Sn2SSe (R-3m, #166), (11-20) face, slab thickness = 4.1 Å | optB86b-vdW | ionization potential: 4.97 eV
diamond cubic Si (Fd-3m) | r2SCAN | Hill-averaged shear modulus GH: 68.20 GPa | modulus of elasticity (Hill average): 165.6 GPa | C11: 167.0 GPa | C12: 61.17 GPa | C44: 80.82 GPa | ν (Hill average): 0.214 [observed: shear modulus = 66.2 GPa, Young's modulus = 165 GPa (bulk), C11 = 165 GPa (diamond, Brillouin scattering of the LA mode), C12 = 63.9 GPa (diamond, 300 K), C44 = 79.56 GPa (cubic, single crystal), Poisson's ratio = 0.22 (diamond, single crystal)]
Cu2InGaO4 (P-3m1) | PBEsol (remark: doubtful) | ε∞ (isotropic average): 5.723
cubic ZnSe, (1 1 0) face, slab thickness = 8.1 Å | LDA+U | EA: 4.23 eV [observed: electron affinity = 4.12 eV ((110) face, photoemission ionisation energy minus band gap)]
hafnium platinum silicide HfPtSi (Pnma, #62), (1 1 0) face, slab thickness = 8.3 Å | PBEsol | average nearest-neighbor distance: 2.485 Å | slab thickness d between the centres of the outermost atoms: 7.593 Å | separation of the closest pair of atoms: 2.338 Å
Cs3SbAsI9 (P3m1), neutral Cs vacancy (site 1 of 3), 28-atom cell | PBE | total magnetization of the cell: 0.919 μ_B | largest atomic spin magnetic moment: 0.076 μ_B
face-centered cubic Li | revPBE | mean density of states in a window of roughly ±0.2 eV centred on EF: 0.499 states/eV per atom | average Fermi velocity: 8.051 10⁵ m/s
epsilon-Fe3N, neutral point defect V_N, 24 atoms/cell | PBE | mean density of states in a window of roughly ±0.4 eV centred on EF: 0.936 states/eV per atom | DOS spin polarization near EF: -38.71 % | total magnetization of the cell: 38.26 μ_B | largest atomic spin magnetic moment: 2.502 μ_B